Compound, Symmetry, System, Functional, Remark, Result, observed
Mg3CdZn2Se6, P3m1, -, PBE, -, unit-cell parameter a 4.200 Å; lattice constant c 20.63 Å; crystallographic density D_x 4.162 g/cm³; avg. NN distance r_NN 2.547 Å; shortest center-to-vertex distance in the Se coordination polyhedron 2.483 Å; maximum first-shell bond length around selenium 2.671 Å, -
ordered Hf0.25Zr0.25Ti0.5GeSi, C2, "uniaxial [100] strain of +2.4%, laterally clamped", PBEsol, -, avg. NN distance r_NN 2.668 Å; shortest center-to-vertex distance in the Hf coordination polyhedron 2.686 Å; maximum first-shell bond length around hafnium 2.897 Å, -
ScTlS2, P63/mmc, -, PBEsol, -, volume 22 Å³ per atom, -
PbSi2C2Sn, P3m1, -, rSCAN, -, density of states within about 0.2 eV of the Fermi energy 0.292 states/eV per atom, -
lithium niobate-type zinc metagermanate, -, "biaxial ε_∥ = -1%, (10-10) plane", rigid-ion Morse (force field), -, volume 9 Å³ per atom, -
TiPt2NiSi4, Pm, -, PET-OMat-S (machine-learned potential), without LO-TO splitting, highest-frequency Γ mode without LO–TO splitting 392 cm^-1, -
cubic perovskite calcium ferrate(IV), -, -, WC+SOC, -, density of states within about 0.2 eV of the Fermi energy 0.230 states/eV per atom; largest local magnetic moment (spin contribution) 2.662 Bohr magnetons, "CaFeO3 (Pnma): ordered moment 3.5 μB (for Fe, the larger of two Fe moments, in a spiral model, at 15 K, by neutron diffraction, on a powder)"
1T-TiSe2, P-3m1, -, PBE+D3(BJ), -, K_0 44 GPa, -
ordered In0.75Ga0.25As, P-43m, at the lattice parameters of In3GaP4, MACE-MPA-0 (machine-learned potential), -, lowest ω_opt(Γ) (< 0 if imaginary) 39.46 cm^-1, -
cobalt, Fd-3m, -, r2SCAN, -, density of states within about 0.2 eV of the Fermi energy 0.749 states/eV per atom; near-E_F spin polarization -68.30 %; largest local magnetic moment (spin contribution) 1.959 Bohr magnetons, "Co (phase not stated): ordered moment 1.71 μB (for Co, net of 3d and 4s parts, neutron diffraction)"
IrCo3, Pm-3m, at the lattice parameters of TiCo3, PBEsol, doubtful, total magnetic moment per atom 1.0 μB per atom, -
NaCuSe, P4/nmm, -, HSE06, -, calculated band-gap energy 1.3 eV, -
SbGaN2, P3m1, -, PET-OMat-S (machine-learned potential), without LO-TO splitting, highest-frequency Γ mode without LO–TO splitting 624 cm^-1, -
Sc5GaN6, C2/m, -, PBEsol, -, K_0 213 GPa, -
Fe2Ir3PdNi2, Pmm2, -, WC, not the ground state, total magnetic moment per atom 0.9 μB per atom, -
MgZnSi2O6, R3, -3.6% uniaxial strain along [11-20], r2SCAN, -, E(ε) − E(0) 13.96 meV atom⁻¹; uniaxial stress (tension positive) -13.88 GPa, -
t-hafnium oxide, -, uniaxially strained by +2% along [001], TASK, -, calculated band-gap energy 6.0 eV, unstrained HfO2 (phase not stated): band gap 5.68 eV
LaBiFe2O6, R32, -, PBEsol, -, unit-cell parameter a 5.480 Å; lattice constant c 13.03 Å; crystallographic density D_x 8.165 g/cm³; avg. NN distance r_NN 2.037 Å, -
CdMnS2, Cm, uniaxially strained by +2.4% along [100], PBE0, -, calculated band-gap energy 3.2 eV, "unstrained Mn0.5Cd0.5S (alloy): optical gap 2.24 eV (powder, direct-gap plot, (αhν)^2, diffuse reflectance Tauc plot)"
Li3Al2Bi2, C2/m, -, PBEsol, -, unit-cell parameter a 16.66 Å; unit-cell edge length b 4.527 Å; lattice constant c 4.363 Å; crystallographic density D_x 5.110 g/cm³; avg. NN distance r_NN 2.810 Å; β (conventional cell) 103.3 degrees, -
YSc2AlN4, P1, P1 order with 50% unlike pairs, rev-vdW-DF2, doubtful: it includes the strain energy of another functional's geometry, energy relative to the Cm ordering with 54% unlike pairs 13.67 meV atom⁻¹, -
AuTlTe2, I-4m2, "biaxial ε_∥ = -0.75%, (001) plane", revPBE, "doubtful: the average over energy may be far from the value at the Fermi level itself, and can even change the other way", density of states within about 0.2 eV of the Fermi energy 0.486 states/eV per atom, -
MoNbN2, P-6m2, -, PBE, -, crystallographic density D_x 8.677 g/cm³; avg. NN distance r_NN 2.183 Å; unit-cell parameter a 2.954 Å; lattice constant c 5.491 Å; average of the 6 shortest interatomic distances from the Mo site 2.176 Å, -
RhCu3, Cmmm, "biaxial ε_∥ = -0.75%, (001) plane", PET-OMAD-S (machine-learned potential), -, lowest ω_opt(Γ) (< 0 if imaginary) 91.30 cm^-1, -